Calculated properties

Q: What does LDA give for KSnP in P6$_{3}$mc?
A: The C13 is 17.91 GPa, the C33 is 51.90 GPa, the C44 is 20.17 GPa, the Poisson's ratio ν$_{H}$ in the Hill approximation is 0.231, the speed of sound (longitudinal, polycrystalline) is 4.144 km/s and the polycrystalline shear wave velocity is 2.450 km/s.

Q: What does r2SCAN give for 5H-BaVO$_{3}$?
A: The unit-cell parameter a is 5.651 Å, the lattice parameter c is 11.35 Å, the theoretical density is 6.250 g/cm³ and the mean nearest-neighbour (NN) spacing is 2.093 Å.
In the lab, BaVO3 (P-3m1) shows a = 5.665, c = 11.463 Å (5-layer polytype, powder, Guinier XRD).

Q: What does r2SCAN give for Ta2IrAl3 in P63/mmc (at 4 GPa)?
A: The ΔV/V$_{0}$ is -1.891 %.

Task: estimate the rev-vdW-DF2 result for CaLaCo$_{4}$Ge$_{4}$ in P4/mmm.
Answer: calculated electronic band gap 0.0 eV

Task: estimate the WC result for LuScC$_{3}$N$_{6}$ in R3 (remark: doubtful: it includes the strain energy of another functional's geometry).
Answer: ΔH$_{f}$ -0.8 eV atom⁻¹

Q: What does HSE06 give for Mo3Co3Pt2 in Pmm2?
A: The near-Fermi-level density of states (DOS, window half-width ≈ 0.2 eV) is 0.499 states/eV per atom, the near-E$_{F}$ spin polarization is 1.49 % and the maximum local spin moment is 2.317 μ_B.

Task: estimate the PBEsol result for Mn$_{3}$Pt in Pm$\bar{3}$n (spins up-up-down).
Answer: near-E$_{F}$ spin polarization 19.80 %, maximum local spin moment 2.328 μ_B and E − E(FM start) -53.53 meV per Mn atom
As measured, Mn3Pt (phase not stated) has an ordered moment of 3 μB (for Mn, 77 K, atomically ordered).

Task: estimate the HSE06 result for PtAuPb$_{2}$ in P$\bar{3}$m1.
Answer: calculated electronic band gap 0.0 eV

Task: estimate the r2SCAN result for Hf$_{9}$Ni$_{11}$ in I4/m (at 6 GPa).
Answer: unit-cell parameter a 9.698 Å, lattice parameter c 6.312 Å, theoretical density 12.60 g/cm³, mean nearest-neighbour (NN) spacing 2.585 Å, shortest Ni–X distance (X in the first shell) 2.562 Å and longest Ni–X distance (X = first-shell neighbor) 3.043 Å
Measurements on Hf9Ni11 (I4/m) at ambient pressure find a = 9.79, c = 6.53 Å (XRD).

Q: What does r2SCAN give for In4SiGeS10 in P1?
A: The calculated direct band gap is 2.160 eV.

Task: estimate the PET-OMat-S (machine-learned potential) result for Fe$_{5}$PtNi$_{6}$ in Cmmm.
Answer: G$_{H}$ 83.20 GPa, Young's modulus (Voigt–Reuss–Hill average) 213.2 GPa, Poisson's ratio ν$_{H}$ in the Hill approximation 0.281, speed of sound (longitudinal, polycrystalline) 5.276 km/s, polycrystalline shear wave velocity 2.910 km/s and elastic-constant Debye temperature T$_{D}$ 426.0 K

Q: What does HISS give for FeCo$_{3}$Pt in P2$_{1}$/m (-0.75% biaxial strain in the (001) plane) (remark: doubtful: the cells may be in different spin or electronic states, so their differences needn't come from the stated change)?
A: The magnetic moment per atom is 1.9 μB/atom.

Q: What does r2SCAN give for Cu$_{4}$InSn$_{2}$Sb in Pmm2?
A: The theoretical density is 8.303 g/cm³, the mean nearest-neighbour (NN) spacing is 2.579 Å, the unit-cell parameter a is 3.819 Å, the unit-cell edge length b is 4.069 Å, the lattice parameter c is 9.373 Å and the average nearest-neighbor distance at the 9-coordinate Cu site is 2.734 Å.

Task: estimate the PBEsol result for SnV$_{2}$O$_{6}$ in C2/c.
Answer: average volume per atom 11 Å^3/atom

Task: estimate the vdW-DF result for Cu6SnGe in P4/mmm (remark: doubtful: it includes the strain energy of another functional's geometry).
Answer: ΔH$_{f}$ 0.2 eV atom⁻¹

Task: estimate the PBEsol result for Y4LuP5 in I4/m.
Answer: average volume per atom 22 Å^3/atom